{"formula": "Mn2Co4Ga2C (101)", "sg": "I4/mmm, tetragonal", "case": "16.8 Å film", "xc": "DFT-HSE06", "remark": "doubtful", "WF [eV]": 4.48}
{"formula": "Ba2ZnSn (110)", "sg": "Fm-3m, cubic", "case": "11.6 Å film", "xc": "DFT-r2SCAN", "remark": "doubtful", "WF [eV]": 2.42}
{"formula": "HfTiNbSn (110)", "sg": "P4mm, tetragonal", "case": "7.4 Å film", "xc": "DFT-HSE06", "WF [eV]": 4.39}
{"formula": "Co (0001)", "sg": "R-3m, rhombohedral", "case": "6.7 Å film", "xc": "DFT-r2SCAN", "WF [eV]": 4.58, "observed": "Co (hcp, P63/mmc): work function = 5.1 eV ((0001) face, 300 K, photoemission)"}
{"formula": "Mo4BSi (101)", "sg": "P4/mcc, tetragonal", "case": "5.5 Å film", "xc": "DFT (LDA)", "WF [eV]": 4.64}
{"formula": "WSeTe", "case": "substitutional Ga impurity at the W site in a sheet, 6.25% Ga", "xc": "mTASK", "remark": "doubtful", "WF [eV]": 4.59}
{"formula": "Mg4AgGa5 (110)", "sg": "P4/mmm, tetragonal", "case": "8.5 Å film", "xc": "r²SCAN+SOC", "WF [eV]": 3.92}
{"formula": "HfWS4 (100)", "sg": "P2_1, monoclinic", "case": "16.9 Å film", "xc": "DFT-r2SCAN", "WF [eV]": 4.91}